## hexagonal SiAs [P63/mmc]
r²SCAN results
theoretical band gap E_g: 0.97 eV
measured: SiAs (C2/m): band gap 1.45 eV (powder, diffuse reflectance)

## triclinic CrO(SO4) [P-1]
r2SCAN+rVV10 results
theoretical E_g (direct): 0.30 eV

## triclinic LiCoVF7 [P-1]
r2SCAN+U results
maximum local magnetic moment: 2.60 μ_B
volume magnetization μ_0M: 0.00 T
FM stabilisation energy against the most favourable competing order: -10 meV per magnetic atom

## Mn3VO4 [Pm-3m]
r2SCAN+U results
volume per atom: 10.7 Å³ per atom